Task: estimate the PBEsol result for Ruddlesden-Popper Ba<sub>2</sub>SnO<sub>4</sub> (uniaxial strain ∥ [110]: +2%, transverse dimensions constant).
Answer: theoretical bandgap 2.66 eV

Task: estimate the PBEsol0+SOC result for MgHgSn2As3P [P1] (+2.25% biaxial strain in the (001) plane).
Answer: average volume per atom 26.8 A^3/atom

Q: What does r²SCAN give for WTi4 [C2/m]?
A: The E<sub>form</sub> is 0.02 eV per atom.

Q: What does WC give for Ba<sub>2</sub>SrCa [#216] (remark: doubtful)?
A: The average Fermi velocity is 1.884 10⁵ m/s.

Task: estimate the r²SCAN result for CuAlTe2 [I-42d].
Answer: crystal density 5.238 g cm⁻³, mean NN distance 2.597 angstrom, unit-cell parameter a 6.042 angstrom, unit-cell edge length c 12.01 angstrom and mean distance d<sub>avg</sub> of the 4 nearest atoms from the Al site 2.640 angstrom
Experiment gives it a density of 5.5 g/cm³ (chalcopyrite) and a = 5.96, c = 11.77 Å (chalcopyrite, 298 K).

Task: estimate the DD-r2SCANH result for CsPdI3 [C2/m].
Answer: theoretical direct band gap 3.073 eV

Q: What does MACE-MPA-0 (machine-learned potential) give for AlIn3PAsSb2 [Cm]?
A: The longitudinal sound velocity v<sub>l</sub> (polycrystalline) is 3.860 km s⁻¹, the polycrystalline shear wave velocity is 1.980 km s⁻¹ and the Debye temperature from elastic wave velocities is 212.4 K.

Task: estimate the HSE06 result for anti-B-sesquioxide-type Mg<sub>3</sub>N<sub>2</sub>.
Answer: theoretical bandgap 2.69 eV
Experimentally, Mg3N2 (Ia-3) has a band gap of 2.8 eV.

Task: estimate the PET-OMat-S (machine-learned potential) result for Li<sub>2</sub>SrSe<sub>2</sub> [#164].
Answer: softest optical mode frequency at q = 0 (negative if unstable) 98.08 cm^-1, Tr(κ<sub>L</sub>)/3 at 300 K 5.818 W m⁻¹ K⁻¹, phonon thermal conductivity κ<sub>ph</sub> in the plane normal to c at 300 K 5.964 W m⁻¹ K⁻¹, c-axis phonon thermal conductivity κ<sub>ph</sub> at T = 300 K 5.525 W m⁻¹ K⁻¹ and mean κ<sub>lat</sub> of the monoisotopic crystal at T = 300 K 6.002 W m⁻¹ K⁻¹

Task: estimate the HSE12s result for ZnTl<sub>2</sub>SnP<sub>4</sub> [#121].
Answer: electron effective mass 0.05 m₀

Q: What does WC give for Sc2Zr3N4 [P-3m1] (remark: doubtful)?
A: The DOS within ~0.2 eV of E<sub>F</sub> is 0.399 states/eV per atom.

Q: What does OFR2 give for YCu3Al2 [Cmmm]?
A: The average volume per atom is 15.4 A^3/atom.